Simulation summary

- rhombohedral Sb2Te3 (R-3m), [1-100], [0001] shear strain component = +2.25%: r²SCANh calculated min. direct gap 0.493 eV
- C7H5NO5 (P-1): PET-OMat-S+D3(BJ) (machine-learned potential) atomic volume 10 Å³/atom [experiment: volume 9.91 Å³/atom (120 K, diffraction)]
- TiSi (P4/mmm), lattice parameters set to TiAl values: HSE06 average Fermi velocity 5.378 10⁵ m/s, elastic modulus C11 211.5 GPa, elastic modulus C12 2.42 GPa, elastic modulus C13 47.26 GPa, elastic modulus C33 174.3 GPa, elastic modulus C44 33.93 GPa
- zinc-blende SnTe: PBEsol formation energy from the elements 0.1 eV/atom [experiment: SnTe (Fm-3m): formation enthalpy -61.9 kJ/mol (298.15 K)]
- BaAg2SnSe3Te (P1), -3% biaxial strain in the (001) plane: ωB97X optical absorption threshold at 10 per micron 6.271 eV, R(589 nm) 13.73 %, real part of the complex refractive index at 589 nm 2.177, extinction coefficient k at 589 nm 0.000, real part of the complex refractive index at 193 nm 3.039, extinction coefficient k at 193 nm 0.225
- Na2RuBr6 (R-3), lattice parameters set to Ag2RuBr6 values: revTPSS magnetic moment 0.2 μ_B/atom
- Ba3SrTa2O9 (P63/m), at 6 GPa: HSE06 calculated energy gap 5.7 eV
- ordered Ta0.5Nb0.5O2 (Pmn21), 5 GPa: LAK density of states within about 0.4 eV of the Fermi energy 0.398 states/eV per atom
- Hf4Ru3Zn (P4/mmm), lattice parameters set to Hf4Fe3Zn values: HSE03+SOC density of states within about 0.2 eV of the Fermi energy 0.153 states/eV per atom
- ordered CdS0.25Se0.75 (P3m1): PBEsol elastic modulus C33 85.35 GPa, elastic modulus C44 13.04 GPa, Voigt-Reuss-Hill Poisson ratio ν_VRH 0.371, longitudinal wave velocity of the polycrystalline aggregate 3.695 km/s, aggregate shear-wave velocity VS 1.671 km/s, Debye temperature from elastic constants 186.2 K
- Mg3Pt3Al2 (Immm), lattice parameters set to Mg3Pt3Zn2 values: r2SCAN density of states within about 0.2 eV of the Fermi energy 0.338 states/eV per atom
- ordered W0.5Mo0.5AsBr (P3m1): PET-MAD-S 1.6+D3(BJ) (machine-learned potential) atomic volume 21 Å³/atom
- Sr2YFe3O9 (P-3m1): r2SCAN density of states within about 0.4 eV of the Fermi energy 0.231 states/eV per atom, spin polarization ratio near the Fermi energy -16.46 %, maximum local spin moment 3.474 Bohr magnetons
- BaZrO3 (I4/mcm): optPBE-vdW (remark: doubtful) directionally averaged hole effective mass (harmonic mean) 1.420 m_e
- ζ-Fe2N-type CV2: GFN1-xTB (tight binding) atomic volume 11 Å³/atom [experiment: volume 10.99 Å³/atom (diffraction)]
- Sr2TeSeV4O16 (C2/m), +1% uniaxial strain along [100]: r2SCAN E_strain 0.121 meV/atom, uniaxial stress (+ tensile, − compressive) 0.542 GPa